Calculations on rhombohedral MgS₂ (space group R3̄m, no. 166) (starting from the R3̄m structure) with PET-MAD-S 1.6 (machine-learned potential) yield an average volume per atom of 20 Å3/atom.

With DFT-PBE, we obtain for trigonal Br₁₂HfPtRb₄ (space group P3̄m1, no. 164) an average volume per atom of 38 Å3/atom.

With DFT-PBEsol, we obtain for monoclinic C₂TaTi (space group P2/m, no. 10) (+1.5% [001] uniaxial strain) an average volume per atom of 11 Å3/atom.

With PBE+U, we obtain for orthorhombic CaEuGe₆Zn₃ (space group Cmcm, no. 63) an average volume per atom of 21 Å3/atom.

Calculations on CdHg2Zn3O6 (space group Cm) (-1.5% biaxial strain in the (100) plane) with DFT (LDA) yield an average volume per atom of 13 Å3/atom.

With DFT-PBEsol, we obtain for rhombohedral C₅Hf₈ (space group R3̄m, no. 166) (-2% (0001) biaxial strain) an average volume per atom of 15 Å3/atom.

With PET-OMat-S+D3(BJ) (machine-learned potential), we obtain for orthorhombic AgLiO₆Ta₂ (space group Cmmm, no. 65) (external pressure of 6 GPa) an average volume per atom of 11 Å3/atom.

With SevenNet-0 (machine-learned potential), we obtain for Nb3AsP2 (space group Cm) (Cm order with 25% unlike pairs) an average volume per atom of 17 Å3/atom.

With DFT-PBE, we obtain for rhombohedral Ga₂In₂PSb₃ (space group R3m, no. 160) (-1% (0001) biaxial strain) an average volume per atom of 30 Å3/atom.

Calculations on Co4Pt3Pd (space group Pmmm) (at 8 GPa) with EAM (force field) yield an average volume per atom of 12 Å3/atom.

Calculations on monoclinic AlAs₄GaIn₂ (space group Cm, no. 8) with DFT-r2SCAN yield an average volume per atom of 25 Å3/atom.

Calculations on tetragonal C₃MoNbTa (space group I4mm, no. 107) with SevenNet-l3i5 (machine-learned potential) yield an average volume per atom of 11 Å3/atom.

Calculations on tetragonal AlAuSeTe (space group P4/nmm, no. 129) with WC yield an average volume per atom of 23 Å3/atom.

Calculations on hexagonal ordered Si₀.₅Ge₀.₅ (space group P6̄m2, no. 187) (-1.5% (101̄0) biaxial strain) with AM05 yield an average volume per atom of 21 Å3/atom.

With SevenNet-0+D3(BJ) (machine-learned potential), we obtain for rhombohedral ordered ZnSe₀.₄Te₀.₆ (space group R3m, no. 160) (-1% (101̄0) biaxial strain) an average volume per atom of 26 Å3/atom.

Calculations on orthorhombic Al₄As₂PSb (space group Amm2, no. 38) with GFN1-xTB (tight binding) yield an average volume per atom of 22 Å3/atom.

Calculations on trigonal Al₂LaO₆Sc (space group P3̄m1, no. 164) (+1% (101̄0) biaxial strain) with DFT-r2SCAN yield an average volume per atom of 12 Å3/atom.

With DFT-PBE, we obtain for tetragonal BaMo₂O₆Sr (space group P4/mmm, no. 123) (-1.2% (001) biaxial strain) an average volume per atom of 13 Å3/atom.

With PET-OMat-S (machine-learned potential), we obtain for VMoN2 (space group R-3m) an average volume per atom of 9 Å3/atom.

With GFN1-xTB (tight binding), we obtain for rhombohedral As₃GaIn₃P (space group R3m, no. 160) an average volume per atom of 26 Å3/atom.

With DFT-PBEsol, we obtain for orthorhombic ordered PtGe₀.₅Si₀.₅ (space group Pmc2₁, no. 26) (+1% (001) biaxial strain) an average volume per atom of 16 Å3/atom.

With DFT-r2SCAN, we obtain for Nb2VN3 (space group P-6m2) an average volume per atom of 10 Å3/atom.

With DFT-PBE, we obtain for tetragonal Bi₃In₅ (space group I4/mcm, no. 140) (external pressure of 2 GPa) an average volume per atom of 28 Å3/atom.

Calculations on cubic disilver selenide (Ag₂Se) (space group Pn3̄m, no. 224) (external pressure of 0.5 GPa) with MACE-MPA-0 (machine-learned potential) yield an average volume per atom of 31 Å3/atom. Measurements on Ag2Se (P212121) at ambient pressure find a volume of 19.80 Å³/atom (diffraction).